Simulation summary

compound & symmetry & system & functional & result & experimental value \\
\hline
inverse spinel CuFe2O4 & Imma & - & BLYP & formation energy per atom -1.2 eV/atom & CuFe2O4 (α): formation enthalpy -967.97 kJ/mol, or -1.4332 eV/atom (298 K) \\
2H-MoSe2 & P63/mmc & on the r2SCAN+rVV10 structure & hybrid DFT (HSE06) & theoretical electronic band gap 1.4 eV & band gap 1.1 eV (n-type) \\
LiCu3TiS4 (lithium copper titanium sulfide) & P-43m & using the r²SCAN-relaxed structure & GLLB-SC & theoretical smallest valence-to-conduction band separation at the same k-point 3.10 eV & - \\
AlI3 (aluminum iodide) & P21/c & - & vdW-DF3-opt2 & a 9.517 Å; b 5.963 Å; cell length c 11.792 Å; unit-cell angle β 107.88 deg & - \\
CrP4 (chromium phosphide) & C2/c & - & AM05 & a 5.136 Å; b 10.628 Å; cell length c 5.603 Å; unit-cell angle β 110.02 deg & a = 5.192, b = 10.761, c = 5.77 Å (powder X-ray diffraction, on the paper's own axes) \\
rock salt LaS & - & - & optB86b-vdW & C33 213 GPa; C44 21.9 GPa; C66 21.9 GPa & - \\
B2 C1 Ni2 Y1 & I4/mmm & - & RPBE & bulk elastic modulus 172 GPa & bulk modulus 200 GPa (298 K, compression under pressure) \\
chalcopyrite LiGaTe2 & - & lattice parameters and atomic positions from r2SCAN+rVV10 & G0W0 from HSE06 & theoretical electronic band gap 3.1 eV & band gap 2.41 eV \\